DFT results

| Formula | Symmetry | System | Functional | Remark | Result | lab value |
|---|---|---|---|---|---|---|
| Al<sub>2</sub>Y | P6/mmm, No. 191 | - | WC | - | mean Fermi velocity ⟨v<sub>F</sub>⟩ 6.169 10⁵ m/s | - |
| AlCrNiTi | F-43m, No. 216 | - | MACE-MPA-0 (machine-learned potential) | without LO-TO splitting | top zone-centre optical mode 301 cm^-1 | - |
| BC<sub>4</sub>CuN<sub>4</sub> | P-43m, No. 215 | uniaxially strained by -4.5% along [001] | r2SCAN+D4 | - | calculated band gap 3.40 eV | - |
| Mo<sub>2</sub>V<sub>5</sub> | R-3m, No. 166 | in the Nb<sub>5</sub>Mo<sub>2</sub> lattice | PBEsol | - | calculated band gap 0.00 eV | - |
| Al<sub>6</sub>AsBSb<sub>6</sub> | R3m, No. 160 | - | r²SCAN | - | heat of formation -0.14 eV atom⁻¹ | - |
| ordered AgHgPSe<sub>3.5</sub>S<sub>0.5</sub> | P1, No. 1 | - | PET-OMAD-S+D3(BJ) (machine-learned potential) | - | heat of formation -0.12 eV atom⁻¹ | - |
| Pt<sub>3</sub>Rh | P4/mmm, No. 123 | - | PBEsol | - | average volume per atom 14.7 Å3/atom | - |
| ZnTe | F-43m | -1.2% uniaxial strain along [001] | PBEsol on HSE06 bands+SOC | - | 300 K electron mobility averaged over x, y and z 1243 cm²/(V s); longitudinal electron mobility (parallel to stress, 300 K) 1235 cm²/(V s); electron mobility μ<sub>e</sub> at 300 K averaged over directions normal to the stress axis 1247 cm²/(V s); μ<sub>h</sub> (300 K, directional average) 160.0 cm²/(V s); hole mobility along the stress direction at 300 K 183.2 cm²/(V s); average μ<sub>h</sub> normal to the stress axis at 300 K 148.4 cm²/(V s) | unstrained ZnTe (F-43m): electron mobility = 340 cm²/(V s) (298 K), hole mobility = 100 cm²/(V s) (298 K) |
| GaN<sub>6</sub>Sc<sub>2</sub>Y<sub>3</sub> | Cmmm, No. 65 | in the Y<sub>3</sub>Sc<sub>2</sub>InN<sub>6</sub> lattice | HSE06 | - | calculated direct band gap 1.278 eV | - |
| ordered Al<sub>0.5</sub>Ga<sub>0.5</sub>TaO<sub>4</sub> | Cm, No. 8 | - | r²SCAN | - | lowest zone-centre optic mode frequency (negative when imaginary) 91.86 cm^-1; direction-averaged optical dielectric constant 3.795; static refractive index n(0) averaged over directions 1.948 | - |
| CuIr<sub>2</sub>Rh | I-4m2, No. 119 | in the Ir<sub>2</sub>RhPt lattice | r²SCAN | - | resistivity ρ at 300 K 16.5 uOhm cm | - |
| BeGaAlTe4 | I-4 | +0.8% biaxial strain in the (001) plane | HISS+SOC | - | average volume per atom 28.8 Å3/atom | - |